[vdW-DF] La2Rh2Ag (space group P2/m), +1.2% biaxial strain in the (001) plane: calculated band gap = 0.00 eV
[DFT-LDA] CuAu-ordered copper aluminum diselenide (space group P-4m2), uniaxial strain ∥ [110]: +1.6%: volume = 20.2 Å³ per atom [measured: unstrained CuAlSe2 (I-42d): volume 21.54 Å³/atom (diffraction)]
[PET-OMAD-S (machine-learned potential)] SnMgSe2 (space group P-3m1): formation energy = -0.79 eV per atom
[DFT-LDA] CuAgSc2 (space group Cmcm): volume = 17.2 Å³ per atom
[HSE] ZnAuCd2Ba (space group I4mm): density of states within about 0.2 eV of the Fermi level = 0.538 states/eV per atom
[r²SCAN] Zn2MgTe3 (space group C2221), with the lattice vectors of CdZn2Te3: mean distance to the nearest neighbour = 2.688 Å, mean distance from the Mg site to its 4 nearest neighbours = 2.792 Å
[r2SCAN+rVV10] SnB2O3H2 (space group P31m): hole mass (harmonic mean over directions) = 0.521 m_e
[GGA-PBEsol] BiLaSc2O6 (space group Cc): mean electron effective mass = 0.68 electron masses
[PET-MAD-S 1.6 (machine-learned potential)] Hf2InN (space group P63/mmc), +2% biaxial strain in the (11-20) plane (remark: without LO-TO splitting): highest zone-center phonon frequency = 527 cm⁻¹
[MACE-MPA-0 (machine-learned potential)] Ta2CoAl3 (space group R-3m): shear modulus (Hill average) = 102.9 GPa, Young's modulus (Hill average) = 259.2 GPa, elastic constant C11 = 310.1 GPa, elastic constant C12 = 110.8 GPa, elastic constant C13 = 109.9 GPa, elastic constant C33 = 334.4 GPa
[r²SCAN] PtPdSi2 (space group Pmn21): volume = 14.9 Å³ per atom
[DFT-LDA] Ga5In2As7 (space group R3m), with the lattice vectors of In2Ga5P7: calculated band gap = 0.26 eV
[r2SCAN+rVV10] SrHSCl (space group P63mc): calculated smallest direct gap = 4.412 eV
[GGA-PBEsol] Cr3Sr2As2O2 (space group I-4m2), under an applied pressure of 4 GPa: lowest optical phonon at the zone centre (negative if imaginary) = 33.81 cm⁻¹
[r2SCAN+D3(BJ)-ATM] Zn4Te3Se (space group P-43m) (remark: doubtful): mean electron effective mass = 0.12 electron masses
[GGA-PBEsol] CdHgBe2Te4 (space group P3m1): calculated band gap = 0.56 eV
[PBEsol+SOC] AgPd3 (space group Pm-3m): density of states within about 0.2 eV of the Fermi level = 1.042 states/eV per atom
[r2SCAN+SOC] TaNbCu3In3 (space group P4mm): density of states within about 0.2 eV of the Fermi level = 0.483 states/eV per atom
[GGA-PBEsol] VNbB4 (space group Pmmm), 1/1 superlattice: bulk modulus = 298 GPa
[HSE] CuPt5Zn2 (space group I4/mmm), with the lattice vectors of Mg2Pt5Cu: calculated band gap = 0.00 eV
[AM05] GaAuScLi (space group F-43m): calculated band gap = 0.42 eV
[GGA-PBEsol] InLiMg2Se4 (space group Cm) (remark: doubtful): mean electronic relative permittivity = 5.521, long-wavelength refractive index (mean over directions) = 2.350
[GGA-PBEsol] Hf3MgN4 (space group Pm-3m): Poisson's ratio (Hill average) = 0.206, longitudinal speed of sound in a polycrystal = 6.747 km/s, transverse speed of sound in a polycrystal = 4.105 km/s, elastic Debye temperature = 606.0 K
[GGA-PBEsol] PbSn2Ta9 (space group C2/m), -3.6% biaxial strain parallel to (100), zero out-of-plane strain: lowest optical phonon at the zone centre (negative if imaginary) = -28.46 cm⁻¹
[GGA-PBEsol] rutile germania (space group P42/mnm), +5.4% shear, axes [001] and [100]: static dielectric constant = 14.4 [measured: unstrained GeO2 (P42/mnm): static permittivity 14.5 (single crystal, in the basal plane, infrared reflectance)]
[r²SCAN] wurtzite magnesium telluride (space group P63mc): volume = 33.7 Å³ per atom [measured: volume 32.42 Å³/atom (diffraction)]
[GGA-PBEsol] Zr3Hf2AlC2 (space group P3m1), on the lattice of Zr3Ta2AlC2: resistivity at 300 K = 35.8 μΩ cm
[r²SCAN] Au2CaSe2 (space group P-3m1): formation energy = -0.75 eV per atom
[optB86b-vdW] Pt2NiAl (space group P4/mmm): volume = 13.6 Å³ per atom
[r²SCAN] PbHgSe2 (space group P-4m2), +1% (110) biaxial strain: energy relative to the unstrained cell = 0.369 meV/atom, mean in-plane stress, positive in tension = 0.167 GPa
[r2SCAN+rVV10] mercury(II) cyanamide (space group P21/c), +1.5% (010) biaxial strain: volume = 15.3 Å³ per atom [measured: unstrained HgCN2 (P21/c): volume 15.25 Å³/atom (diffraction)]
[r²SCAN] Ga3InNAs3 (space group Pm), +3% biaxial strain parallel to (010), zero out-of-plane strain: lowest optical phonon at the zone centre (negative if imaginary) = 39.48 cm⁻¹